When BN (No. 42) (uniaxial strain ∥ [100]: -1.2%) is calculated with HSE06 hybrid DFT, the calculated band gap is 4.61 eV. As measured, unstrained BN (hexagonal, P63/mmc) has a band gap of 6.0 eV. We ran PET-OMat-S (machine-learned potential) on CrHfN₂ (No. 123) and found that its incompressibility is 219 GPa. When AgAlSSe (No. 160) (under biaxial strain of +3% in the (0001) plane, other dimensions fixed) is calculated with PET-OMAD-S+D3(BJ) (machine-learned potential), the energy difference ΔE with respect to the unstrained lattice is 17.26 meV atom⁻¹ and the average in-plane stress (σxx + σyy)/2 (tensile > 0) is 4.006 GPa. We ran GGA-PBE on Ba₃SSe₂ (No. 187) and found that its crystal density is 4.617 g/cm3, its average nearest-neighbor distance is 3.290 Å, its unit cell dimension a is 4.594 Å, its lattice constant c is 23.69 Å and its average of the 6 shortest interatomic distances from the Ba site is 3.307 Å. When Ni₂ZnP₂O₈ (No. 70) is calculated with PBE+U, the magnetic moment per atom is 0.00 μ_B/atom. We ran GGA-PBEsol on Zn₃SSe₂ (No. 156) (uniaxial strain ∥ [1-100]: +1%, transverse dimensions constant) (remark: doubtful) and found that its εs is 10.1. We ran SevenNet-0+D3(BJ) (machine-learned potential) on Lu₄Ti₃O₁₂ (No. 148) and found that its V/N is 10.9 Å³ per atom. We ran HSE06@PBE on γ-Ge₃N₄ (No. 227) and found that its calculated minimum direct band gap is 3.129 eV. When ordered Ta₀.₅Nb₀.₅N (No. 123) is calculated with GGA-PBE, the formation energy per atom is -0.93 eV/atom. We ran GGA-PBE on Mn₃AlC (No. 221) (uniaxial strain ∥ [110]: -0.8%) and found that its crystal density is 6.191 g/cm3, its average nearest-neighbor distance is 2.051 Å, its shortest center-to-vertex distance in the Al coordination polyhedron is 2.666 Å, its first-shell Al bond distance (max.) is 2.696 Å and its average strain perpendicular to the loading direction is 0.219 %. When Sr₃HfMoO₇ (No. 107) is calculated with MACE-MPA-0 (machine-learned potential), the incompressibility is 129 GPa. When Ta₂Cu (No. 123) is calculated with GGA-PBE, the lowest optical phonon frequency at Γ (imaginary shown as negative) is 48.76 1/cm. When In2PSb (P3m1) (-0.5% biaxial strain in the (0001) plane) is calculated with DFT-LDA, the V/N is 28.9 Å³ per atom. We ran rev-vdW-DF2 on ordered Sn₀.₂₅Ge₁.₇₅Pb (No. 156) (remark: doubtful: it includes the strain energy of another functional's geometry) and found that its formation energy per atom is 0.28 eV/atom. When ordered Sn₀.₃₇₅Si₀.₆₂₅ (No. 6) is calculated with SevenNet-l3i5 (machine-learned potential), the Debye characteristic temperature from elastic data is 296.8 K. When PbCdPF (No. 129) is calculated with optB88-vdW, the lowest optical phonon frequency at Γ (imaginary shown as negative) is 24.35 1/cm. When Ca₄PSbO (No. 38) (Amm2-ordered, unlike-pair fraction 67%) is calculated with GGA-PBEsol, the V/N is 23.1 Å³ per atom. When ordered CsCl₀.₆Br₀.₄ (No. 65) is calculated with MACE-MPA-0 (machine-learned potential), the V/N is 39.1 Å³ per atom. We ran GGA-PBE on PbSi₇C₈ (No. 156) (uniaxial strain ∥ [0001]: -2%) and found that its energy difference ΔE with respect to the unstrained lattice is 6.769 meV atom⁻¹ and its σ (uniaxial, tension positive) is -9.557 GPa. We ran r2SCAN meta-GGA on LuInGa2O6 (P-3m1) and found that its Debye characteristic temperature from elastic data is 490.8 K. When a nanosheet of ZrSe₂ is calculated with GGA-PBE, the conduction band minimum below the vacuum level is 5.12 eV. We ran GGA-PBEsol on Heusler Ni₂MnSi and found that its incompressibility is 204 GPa. When LaBiTi2O6 (P4/mmm) is calculated with GGA-PBE, the formation energy per atom is -2.60 eV/atom. We ran GGA-PBEsol on InGaPAs (No. 156) (under an applied pressure of 3 GPa) and found that its volume change is -4.134 %. When Pb₃Ti₂SnO₉ (No. 6) (+1.5% equibiaxial strain in (001)) is calculated with r2SCAN0, the calculated minimum direct band gap is 4.501 eV. When FeNi (Pm-3m) is calculated with GGA-PBE, the V/N is 11.6 Å³ per atom. In the lab, FeNi (P4/mmm) shows a volume of 11.49 Å³/atom (diffraction). When MgMnF₄ (No. 65) (uniaxial strain ∥ [010]: +2%) is calculated with GGA-PBE, the first-shell Mg bond distance (max.) is 2.060 Å and the average strain perpendicular to the loading direction is -0.295 %. We ran rVV10 on rock-salt ThN (No. 225) and found that its average DOS within approximately ±0.2 eV of the Fermi level is 0.505 states/eV per atom, its mean carrier speed at the Fermi energy is 6.893 10⁵ m/s, its Voigt–Reuss–Hill shear modulus is 87.37 GPa, its Young's modulus E in the Hill approximation is 224.4 GPa, its elastic stiffness c11 is 319.8 GPa and its elastic stiffness c12 is 100.3 GPa. When ordered Mo₀.₇₅W₀.₂₅S₂ (No. 44) is calculated with GFN1-xTB (tight binding) (remark: doubtful: it relaxed to a cell whose proportions differ from the given one's by over 8%), the incompressibility is 56 GPa. When MnAu₂ (No. 139) (in the BeAu₂ lattice) is calculated with GGA-PBE, the average DOS within approximately ±0.2 eV of the Fermi level is 0.519 states/eV per atom, the mean carrier speed at the Fermi energy is 6.210 10⁵ m/s, the spin polarization P close to the Fermi level is -43.29 % and the maximum spin magnetic moment on a single atom is 3.614 Bohr magnetons. As measured, unstrained MnAu2 (CaC2 type, I4/mmm) has an ordered moment of 3 μB (for Mn). When hcp Mg (No. 194) is calculated with MEAM (force field), the V/N is 23.2 Å³ per atom. In the lab, Mg (P63/mmc) shows a volume of 23.79 Å³/atom (diffraction). We ran PBE+rVV10L on diamond-cubic Ge (No. 227) (under an applied pressure of 1.5 GPa) and found that its Voigt–Reuss–Hill shear modulus is 44.41 GPa, its Young's modulus E in the Hill approximation is 109.6 GPa, its elastic stiffness c11 is 112.0 GPa, its elastic stiffness c12 is 46.87 GPa, its elastic stiffness c44 is 54.65 GPa and its Voigt-Reuss-Hill Poisson ratio ν_VRH is 0.234. When Ge (Fd-3m) at ambient pressure is measured, the shear modulus is 53.82 GPa (298 K, quasi-isotropic), the Young's modulus is 132 GPa and the Poisson's ratio is 0.28. When Ge (cubic, Fd-3m) at ambient pressure is measured, the C44 is 67 GPa (single crystal, 298 K, adiabatic). When Ge (diamond, Fd-3m) at ambient pressure is measured, the C11 is 129.2 GPa (single crystal) and the C12 is 48 GPa.